{"compound": "Ni2SeTe", "system": "2D slab", "method": "PBE", "average DOS within approximately ±0.2 eV of the Fermi level [states/eV per atom]": 1.356}
{"compound": "Co5NaO3F5", "space_group": "Cm", "system": "+3% [010] uniaxial strain", "method": "PBE", "remark": "not the ground state", "cell length a [Å]": 10.66, "unit cell dimension b [Å]": 6.173, "c lattice constant [Å]": 6.149, "density [g/cc]": 4.586, "⟨dNN⟩ [Å]": 1.974, "shortest O–neighbor distance in the first coordination shell [Å]": 1.872}
{"compound": "Sb2TiAlO6", "space_group": "I4/m", "system": "at a pressure of 12 GPa", "method": "PBE", "V/N [A^3/atom]": 11}
{"compound": "CuAgCo", "space_group": "Imm2", "method": "PBEsol", "longest Ag bond length in the first coordination shell [Å]": 2.659}
{"compound": "CaSO4", "space_group": "F-43m", "method": "PBEsol+D3", "remark": "doubtful", "hole effective mass (harmonic mean over directions) [m₀]": 3.794}
{"compound": "Zr3TiO8", "space_group": "I-42m", "method": "PBEsol", "density [g/cc]": 5.694, "⟨dNN⟩ [Å]": 1.980, "cell length a [Å]": 5.025, "mean radius of the first coordination shell around the zirconium site [Å]": 2.122}
{"compound": "GeSi3O8", "space_group": "C2", "method": "LDA", "hole effective mass (harmonic mean over directions) [m₀]": 2.350}
{"compound": "KNaCo4Se4", "space_group": "C2/m", "system": "+1.5% biaxial strain in the (001) plane, other dimensions held", "method": "PBE", "magnetic moment per atom [μ_B/atom]": 0.4}
{"compound": "Zr2PbCaO6", "space_group": "P4/mmm", "method": "PBEsol", "ΔHf [eV/atom]": -2.9}
{"compound": "Al2Ga3Sb5", "space_group": "R3m", "system": "-1.5% [1-100] uniaxial strain", "method": "MACE-MPA-0 (machine-learned potential)", "V/N [A^3/atom]": 30}
{"compound": "Ti2SrBaO6", "space_group": "Amm2", "method": "r²SCAN", "V/N [A^3/atom]": 12}
{"compound": "Mn", "space_group": "I4/mmm", "experiment": "Mn (γ): ordered moment 2.3 μB (for Mn, antiferromagnetic state)", "method": "WC", "average DOS within approximately ±0.4 eV of the Fermi level [states/eV per atom]": 1.283, "maximum spin magnetic moment on a single atom [μB]": 1.776}
{"compound": "SnGePCl", "system": "sheet, +1.5% biaxial strain in its plane", "method": "PBE", "remark": "doubtful", "hole effective mass (harmonic mean over directions) [m₀]": 0.330}
{"compound": "NiPt3Si4", "space_group": "Pm", "system": "-2% biaxial strain parallel to (001)", "method": "PBEsol", "cell length a [Å]": 5.352, "unit cell dimension b [Å]": 3.456, "c lattice constant [Å]": 6.001, "density [g/cc]": 11.31, "⟨dNN⟩ [Å]": 2.367, "shortest Ni–neighbor distance in the first coordination shell [Å]": 2.335}
{"compound": "Co3Ti3Ge2Si", "space_group": "P-62m", "method": "PBE", "spin polarization ratio near the Fermi energy [%]": 9.45, "maximum spin magnetic moment on a single atom [μB]": 0.211}
{"compound": "Ni3CoTi4Si4", "space_group": "Pm", "system": "ε_biax = +2% in the (001) plane, all other strains zero", "method": "PBE", "theoretical band-gap energy [eV]": 0.0}
{"compound": "ReMo2WS8", "space_group": "Pmm2", "system": "+2% [100] uniaxial strain", "method": "PBE+D3(BJ)", "theoretical band-gap energy [eV]": 0.0}
{"compound": "SrHCl", "space_group": "P63/mmc", "experiment": "SrHCl (P4/nmm): volume 19.55 Å³/atom (diffraction)", "method": "PBEsol", "V/N [A^3/atom]": 19}
{"compound": "Ruddlesden–Popper Nb2SrLi2O7", "space_group": "I4/mmm", "system": "+1% biaxial strain parallel to (001)", "method": "PBE", "electron band mass [m₀]": 0.43}
{"compound": "Pt9Fe2Mn", "space_group": "P4/mmm", "method": "PBE", "magnetic moment per atom [μ_B/atom]": 1.1}
{"compound": "Ag2TiWS6", "space_group": "R3", "method": "MACE-MPA-0 (machine-learned potential)", "V/N [A^3/atom]": 20}
{"compound": "Fe2BiScO6", "space_group": "R3", "system": "without spin polarization", "method": "RPBE", "remark": "doubtful: it includes the strain energy of another functional's geometry", "energy difference E − E(FM start) [meV per Fe atom]": 743.0}
{"compound": "NiRu", "space_group": "R-3m", "system": "ε_biax = +2% in the (0001) plane, all other strains zero", "method": "PBE", "average DOS within approximately ±0.2 eV of the Fermi level [states/eV per atom]": 1.496, "strain energy per atom [meV atom⁻¹]": 17.98, "⟨σ∥⟩ (tension positive) [GPa]": 11.18}
{"compound": "Ca3Ru2O7", "space_group": "I4/mmm", "method": "MACE-MPA-0 (machine-learned potential)", "bulk modulus B0 [GPa]": 152}